{"compound": "orthorhombic ordered Cd0.5Zn0.5S0.75Se0.25", "space_group": "#38", "system": "neutral Se vacancy defect, simulation box of 32 atoms", "method": "AM05", "theoretical largest spacing between adjacent energy levels near the Fermi level [eV]": 1.309, "theoretical occupied-unoccupied gap [eV]": 1.309}
{"compound": "orthorhombic ordered CdS0.25Se0.5Te0.25", "space_group": "#38", "method": "HSE06 hybrid DFT", "theoretical largest spacing between adjacent energy levels near the Fermi level [eV]": 1.088, "theoretical occupied-unoccupied gap [eV]": 1.088}
{"compound": "Ge8SSe7", "space_group": "Pm", "method": "HSE06 hybrid DFT", "theoretical largest spacing between adjacent energy levels near the Fermi level [eV]": 1.422, "theoretical occupied-unoccupied gap [eV]": 1.422}
{"compound": "VGaO3", "space_group": "P63/mmc", "system": "In substituting for Ga, 1 in 8", "method": "HSE06 hybrid DFT", "remark": "doubtful", "theoretical largest spacing between adjacent energy levels near the Fermi level [eV]": 2.044}
{"compound": "triclinic ordered Sn0.25Ge0.75Se0.125Te0.875", "space_group": "#1", "method": "HSE06 hybrid DFT", "theoretical largest spacing between adjacent energy levels near the Fermi level [eV]": 0.668, "theoretical occupied-unoccupied gap [eV]": 0.668}
{"compound": "monoclinic In4Ga2P5As", "space_group": "#6", "system": "neutral Ga on the In site (site 2 of 4), simulation box of 24 atoms", "method": "GW (G₀W₀@r2SCAN)", "theoretical largest spacing between adjacent energy levels near the Fermi level [eV]": 1.266, "theoretical occupied-unoccupied gap [eV]": 1.266}
{"compound": "orthorhombic perovskite YGaO3", "system": "Sc at the Y position, site fraction 1/8", "method": "LAK", "theoretical largest spacing between adjacent energy levels near the Fermi level [eV]": 5.074, "theoretical occupied-unoccupied gap [eV]": 5.074}
{"compound": "Al2O3", "space_group": "Pbcn", "system": "Te substituting for Al, 6.25% Te", "method": "HSE06 hybrid DFT", "theoretical largest spacing between adjacent energy levels near the Fermi level [eV]": 2.395, "theoretical occupied-unoccupied gap [eV]": 1.870, "net μ_spin per cell [Bohr magnetons]": 1, "maximum site-projected spin moment [Bohr magnetons]": 0.214, "measured": "undoped Al2O3 (α, R-3c): band gap = 8.7 eV (single crystal)"}
{"compound": "LiBr", "space_group": "P42/mnm", "method": "DD-r2SCANH", "theoretical largest spacing between adjacent energy levels near the Fermi level [eV]": 7.934, "theoretical occupied-unoccupied gap [eV]": 7.934, "measured": "LiBr (NaCl structure, Fm-3m): band gap = 7.6 eV"}
{"compound": "Sn3S4Se2", "system": "P at the Se position in a sheet, 25% P-doped", "method": "HSE06 hybrid DFT", "remark": "doubtful: the k-mesh, or the interpolation on it, may be too coarse", "theoretical largest spacing between adjacent energy levels near the Fermi level [eV]": 1.063, "net μ_spin per cell [Bohr magnetons]": 0.000, "maximum site-projected spin moment [Bohr magnetons]": 0.000}
{"compound": "triclinic ordered Mg0.5Hg0.5S", "space_group": "#1", "system": "Cd at the Mg position (site 1 of 2), site fraction 1/8", "method": "HISS", "theoretical largest spacing between adjacent energy levels near the Fermi level [eV]": 2.416, "theoretical occupied-unoccupied gap [eV]": 2.416}
{"compound": "tetragonal Ba3In2O5Se", "space_group": "#123", "system": "neutral Cu at an interstitial site, simulation box of 33 atoms", "method": "rev-vdW-DF2", "theoretical largest spacing between adjacent energy levels near the Fermi level [eV]": 0.569, "theoretical occupied-unoccupied gap [eV]": 0.000}
{"compound": "cubic AlB3N4", "space_group": "#215", "system": "neutral Al vacancy defect, simulation box of 64 atoms", "method": "HSE06 hybrid DFT", "theoretical largest spacing between adjacent energy levels near the Fermi level [eV]": 2.242, "theoretical occupied-unoccupied gap [eV]": 2.116, "net μ_spin per cell [Bohr magnetons]": 3, "maximum site-projected spin moment [Bohr magnetons]": 0.501}
{"compound": "trigonal ordered GaP0.5As0.5", "space_group": "#156", "method": "GGA-PBEsol", "theoretical largest spacing between adjacent energy levels near the Fermi level [eV]": 0.730, "theoretical occupied-unoccupied gap [eV]": 0.730, "measured": "GaP0.5As0.5 (alloy, F-43m): band gap = 2.0 eV (300 K)"}
{"compound": "MgMn2Cl6", "space_group": "C2/m", "system": "neutral Mn vacancy, 36-atom cell", "method": "rVV10", "remark": "not the ground state", "theoretical largest spacing between adjacent energy levels near the Fermi level [eV]": 0.844, "theoretical occupied-unoccupied gap [eV]": 0.128}
{"compound": "cubic CaSnF6", "space_group": "#225", "system": "Si at the Sn position, site fraction 1/4", "method": "BEEF-vdW", "theoretical largest spacing between adjacent energy levels near the Fermi level [eV]": 5.290, "theoretical occupied-unoccupied gap [eV]": 5.290}